r²SCAN+rVV10 predicts that Gd7CoI12 (space group P1) (at 600 K) has a frequency below which heat is carried (50%) of 21 cm-1 and a frequency below which heat is carried (90%) of 47 cm-1. DFT (r2SCAN) gives BaTeO3 (space group No. 14) an electronic permittivity of 3.38, an ionic permittivity of 6.05, a refractive index of 1.84, a birefringence of 0.105, a reflectance below the gap of 0.087 and an electronic polarisability of 10.4 Å³ per formula unit. DFT (r2SCAN) gives La2Ti2O7 (space group C2/m) a highest polar longitudinal frequency of 901 cm-1. r²SCAN + spin-orbit coupling predicts that holes in the valence band of Ga4BiAs3 (space group No. 38) (remark: The undoped crystal's own electrons and holes change the coefficient by 10 μV/K or more up to 10¹⁹ per cm³ at 300 K, up to 10²⁰ at 600 K and up to 10²⁰ at 900 K, and the second set's often at heavier doping and lower temperature too. Those values, of which some even have their sign reversed, hang on the overlap, and on giving electrons and holes the same relaxation time. r2SCAN can close a real gap. HSE06 gives these bands a gap of 0.04 eV) has a Seebeck coefficient at 600 K (doping 1e+18 per cm³) of -17 μV/K, a Seebeck coefficient at 600 K (doping 1e+19 per cm³) of 13 μV/K, a Seebeck coefficient at 600 K (doping 1e+20 per cm³) of 101 μV/K and a Seebeck coefficient at 600 K (doping 1e+21 per cm³) of 33 μV/K. r²SCAN+rVV10 and HSE06 predicts that C8H10CoN4O6S2 (space group No. 2) has a static permittivity of 5.5. DFT (r2SCAN) predicts that Mg3B7O13F boracite has a largest shear thickness coupling k2 of 1.4 %, a largest clamped film e31f of 0.31 C/m² and a largest harvesting figure of 1.8 GPa. r²SCAN+U gives Ag3CrF8 (space group No. 21) (remark: has imaginary modes; may be too low, without LO-TO splitting) a highest phonon frequency of 566 cm-1. DFT (r2SCAN) predicts that Ba2PdHfO6 (space group No. 225) (remark: without LO-TO splitting) has a top optical phonon of 756 cm-1. r²SCAN+rVV10 predicts that Ba6PdS5 (space group No. 12) (T = 300 K) has a lattice thermal conductivity of 4.0 W/(m K), an isotopically pure lattice thermal conductivity of 4.0 W/(m K), a lattice thermal conductivity in 100 nm grains of 2.2 W/(m K), a lattice thermal diffusivity of 3.3 mm²/s, an isochoric heat capacity of 1.22 MJ/(m³ K) and a heat capacity weighted anharmonic linewidth percent of frequency of 2.0. r²SCAN + spin-orbit coupling gives Hg2CdS3 (space group No. 9) (remark: The undoped crystal's own electrons and holes change the coefficient by 10 μV/K or more up to 10¹⁹ per cm³ at 600 K and up to 10¹⁹ at 900 K, and the second set's often at heavier doping and lower temperature too. Those values, of which some even have their sign reversed, hang on the gap, and on giving electrons and holes the same relaxation time. r2SCAN usually makes a gap too narrow. HSE06 gives these bands a gap of 0.94 eV) a undoped conductivity over relaxation time (best conducting, 300 K) of 0.0025 ×10¹⁸ per Ω m s, a undoped conductivity over relaxation time (best conducting, 600 K) of 0.17 ×10¹⁸ per Ω m s, a undoped conductivity over relaxation time (best conducting, 900 K) of 0.81 ×10¹⁸ per Ω m s, a undoped conductivity over relaxation time (second, 300 K) of 0.0025 ×10¹⁸ per Ω m s, a undoped conductivity over relaxation time (second, 600 K) of 0.17 ×10¹⁸ per Ω m s and a undoped conductivity over relaxation time (second, 900 K) of 0.80 ×10¹⁸ per Ω m s. r²SCAN+rVV10 and r²SCAN predicts that Te2SeO7 (space group Pmn21) has an elastic constant (C44) of 31.5 GPa, an elastic constant (C55) of 22.6 GPa and an elastic constant (C66) of 24.5 GPa. r²SCAN+rVV10 gives 2H-MoTe2 a rms displacement along one axis at 298 K (Mo) of 0.076 Å and a rms displacement along one axis at 298 K (Te) of 0.081 Å. DFT (r2SCAN) predicts that ZrRhSb (space group No. 216) (T = 600 K) has a lattice thermal conductivity of 9.4 W/(m K), an isotopically pure lattice thermal conductivity of 9.6 W/(m K), a lattice thermal conductivity in 100 nm grains of 6.7 W/(m K), a lattice thermal diffusivity of 4.8 mm²/s, an isochoric heat capacity of 1.96 MJ/(m³ K) and a heat capacity weighted anharmonic linewidth percent of frequency of 0.72. DFT (r2SCAN) predicts that VIrSn (space group No. 216) has a strongest Raman line of 195 cm-1, a strongest Raman line percent of area of 76, a strongest Raman line efficiency of 15000 ×10⁻⁹ per cm per sr, a total Raman efficiency of 20000 ×10⁻⁹ per cm per sr and a mean electronic permittivity of 27.54. HSE06 + spin-orbit coupling gives conduction-band electrons in monoclinic GaTe (space group No. 12) a Seebeck coefficient at 600 K (doping 1e+18 per cm³) of -582 μV/K, a Seebeck coefficient at 600 K (doping 1e+19 per cm³) of -386 μV/K, a Seebeck coefficient at 600 K (doping 1e+20 per cm³) of -204 μV/K and a Seebeck coefficient at 600 K (doping 1e+21 per cm³) of -86 μV/K. DFT (r2SCAN) predicts that C5A3 (Ca5Al6O14) has a mean phonon frequency (Ca) of 220 cm-1, a mean phonon frequency (Al) of 483 cm-1 and a mean phonon frequency (O) of 463 cm-1. DFT (r2SCAN) predicts that Gd3InO6 (space group No. 36) has a volume of 14.4 Å³/atom. DFT (r2SCAN) predicts that AgCd2GaO4 (space group No. 121) has a highest mode slope of 5.4 cm-1/GPa, a highest mode Gruneisen parameter of 0.81, a least Gruneisen parameter of modes from 50 cm-1 of -2.9 and a bulk modulus of 97 GPa. DFT (r2SCAN) predicts that löllingite (FeAs2) (T = 300 K) has a cubic forces at classical thermal displacements percent of harmonic of 12, a four phonon percent of heat carrying phonons scattering of 6 and a tunnelling percent of conductivity of 0.00. PBEsol + spin-orbit coupling predicts that WMo3 (space group P2/m) has a superconducting temperature at other mu star (0.10) of 0.70 K and a superconducting temperature at other mu star (0.16) of 0.00 K. r²SCAN+rVV10 gives TlIrBr6 (space group No. 12) a highest phonon frequency of 229 cm-1 and a highest longitudinal phonon frequency at gamma of 225 cm-1. HSE06 + spin-orbit coupling predicts that conduction-band electrons in TlGaSe2 (space group No. 140) has a Seebeck coefficient at 900 K (doping 1e+18 per cm³) of -358 μV/K, a Seebeck coefficient at 900 K (doping 1e+19 per cm³) of -328 μV/K and a Seebeck coefficient at 900 K (doping 1e+20 per cm³) of -158 μV/K. r²SCAN+rVV10 predicts that K2GeSe3 (space group No. 2) (T = 300 K) has a lattice thermal conductivity within one 100 nm grain (a) of 0.58 W/(m K), a lattice thermal conductivity within one 100 nm grain (b) of 0.55 W/(m K) and a lattice thermal conductivity within one 100 nm grain (c) of 0.59 W/(m K). DFT (r2SCAN) gives AgGa5Se4S4 (space group No. 111) (remark: signs depend on the cell's orientation) an ions' part of the Pockels coefficient (r63) of -0.71 pm/V and an ions' part of the Pockels coefficient (r41) of -0.41 pm/V. DFT (r2SCAN) predicts that La3AgO6 (space group No. 10) has an electron Frohlich coupling of 3.41, an electron polaron binding of 186 meV, an electron polaron mass of 4.2 m_e, a hole Frohlich coupling of 3.73, a hole polaron binding of 205 meV and a hole polaron mass of 5.8 m_e. r²SCAN and r²SCAN+rVV10 predicts that PdTeO3 (space group No. 11) has a static permittivity of 9.5. DFT (r2SCAN) gives Nb4CuSi (space group No. 124) a plasma energy of 3.2 eV, a root mean square Fermi speed of 0.27 ×10⁶ m/s, a coupling weighted logarithmic mean phonon energy of 17 meV, a coupling weighted root mean square phonon energy of 19 meV, a lambda times mean square phonon energy of 250 meV² and a phonon energy below which half of lambda lies of 16 meV. DFT (r2SCAN) predicts that Sc6SeO12 (space group No. 148) (T = 300 K) has a lattice thermal conductivity within one 100 nm grain (a) of 4.2 W/(m K), a lattice thermal conductivity within one 100 nm grain (b) of 4.2 W/(m K) and a lattice thermal conductivity within one 100 nm grain (c) of 5.4 W/(m K). r²SCAN + spin-orbit coupling predicts that conduction-band electrons in In2Te5 (space group No. 87) (remark: The undoped crystal's own electrons and holes change the coefficient by 10 μV/K or more up to 10¹⁸ per cm³ at 900 K, and the second set's often at heavier doping and lower temperature too. Those values hang on the gap, and on giving electrons and holes the same relaxation time. r2SCAN usually makes a gap too narrow. HSE06 gives these bands a gap of 1.45 eV) has a Seebeck coefficient at 900 K (doping 1e+18 per cm³) of -651 μV/K, a Seebeck coefficient at 900 K (doping 1e+19 per cm³) of -477 μV/K, a Seebeck coefficient at 900 K (doping 1e+20 per cm³) of -284 μV/K and a Seebeck coefficient at 900 K (doping 1e+21 per cm³) of -115 μV/K. DFT (r2SCAN) gives Ta3O7F (space group No. 65) a cohesive energy with spin-orbit coupling of 7.03 eV/atom. r²SCAN+U predicts that SrCoP2O7 (space group No. 14) has a volume of 12.7 Å³/atom. In experiments on it, the volume is 12.65 Å³/atom (diffraction). DFT (r2SCAN) predicts that tetragonal YOF (space group No. 129) has a percent change of axes for 1 percent of volume (a) of 0.31 and a percent change of axes for 1 percent of volume (c) of 0.37.